vdW-DF-cx gives Ti3SiC2 (P63/mmc) a second-order elastic constant C33 of 366 GPa, a second-order elastic constant C44 of 161 GPa and a second-order elastic constant C66 of 143 GPa.

DFT-PBEsol predicts that monoclinic Li1 O8 W2 Yb1 (P2/c, No. 13) has a ΔH_f of -2.45 eV/atom.

MS2 predicts that KAg2PS4 (I-42m) has a lattice parameter a of 6.613 angstrom and a length of lattice vector c of 8.269 angstrom. Experiment gives KAg2PS4 (I-42m) a = 6.598, c = 8.155 Å (single crystal, 293 K, single-crystal X-ray diffraction).

BLYP gives Cd4As2Br3 (Pa-3) a cell volume per atom of 32.6 Å3/atom. In experiments on it, the volume is 27.95 Å³/atom (150 K, diffraction).

PBE+D3 predicts that orthorhombic Bi1 O9 Sm1 W2 (Pnma, No. 62) has a ΔH_f of -2.33 eV/atom.

AM05 predicts that rock-salt CsF (Fm-3m) has an isotropic shear modulus of 9.80 GPa, an orientation-averaged Young's modulus of 25.6 GPa, an isotropic Poisson ratio ν of 0.307, a second-order elastic constant C11 of 39.2 GPa, a second-order elastic constant C12 of 13.6 GPa and a second-order elastic constant C13 of 13.6 GPa. In experiments on it, the shear modulus is 9.61 GPa (NaCl structure, polycrystal, 298 K, Voigt-Reuss-Hill average of single-crystal constants, from single-crystal elastic constants), the Young's modulus is 25.41 GPa (NaCl structure, polycrystal, 298 K, Voigt-Reuss-Hill average of single-crystal constants, from single-crystal elastic constants), the Poisson's ratio is 0.318 (Voigt-Reuss-Hill average of Haussühl's measured elastic constants), the C11 is 44.06 GPa (NaCl structure, single crystal, 298 K, adiabatic, ultrasonic) and the C12 is 13.8 GPa (NaCl structure, single crystal, 298 K, adiabatic, ultrasonic).

DFT-PBE gives B20 manganese monosilicide (P2_13, No. 198) a ΔH_f of -0.45 eV/atom. Experimentally, MnSi (P213) has a formation enthalpy of -60.7 kJ/mol (298 K).

MS2 gives BaZnOS (Cmcm) a cell volume per atom of 19.3 Å3/atom. When it is measured, the volume is 19.47 Å³/atom (240 K, diffraction).

G0W0@r²SCAN, plus r²SCAN's shift by spin-orbit coupling predicts that orthorhombic cesium tin iodide (Pnma, No. 62) (structure relaxed with r2SCAN+rVV10) (remark: it relaxed far from the starting structure) has a calculated E_g (direct) of 1.22 eV.

AM05 gives alpha-Ta5Si3 (I4/mcm) a cell volume per atom of 15.6 Å3/atom. As measured, it has a volume of 15.76 Å³/atom (diffraction).

r²SCANh gives cubic neodymium zirconate (Fd-3m, No. 227) a cell volume per atom of 13.9 Å3/atom. As measured, it has a volume of 13.86 Å³/atom (diffraction).

optB88-vdW gives chalcopyrite copper indium sulfide (I-42d, No. 122) a longitudinal sound speed c_l of 4.61 km s⁻¹, a transverse sound speed c_T of 2.28 km s⁻¹ and a Debye temperature θ_D of 269 K. When it is measured, the Debye temperature is 264 K (bulk).

HSEsol predicts that MnV2O4 (Fd-3m) has a cell volume per atom of 10.7 Å3/atom. Measurements on it find a volume of 11.04 Å³/atom (diffraction).

an optimally tuned hybrid with spin-orbit coupling gives AlVTe2O8 (P21/c) (on the r2SCAN+rVV10 structure) a calculated bandgap energy of 4.71 eV. Experiment gives it a band gap of 2.9 eV (UV-vis diffuse reflectance).

HSE06+D3 predicts that orthorhombic Cd1 Eu1 Ge1 S4 (Ama2, No. 40) has a calculated bandgap energy of 2.05 eV. When it is measured, the band gap is 2.5 eV (orthorhombic).

SCAN gives cotunnite-type lead bromide (Pnma, No. 62) a ΔH_f of -0.96 eV/atom. Experimentally, PbBr2 (Pnma) has a formation enthalpy of -0.9584 eV/atom (298 K).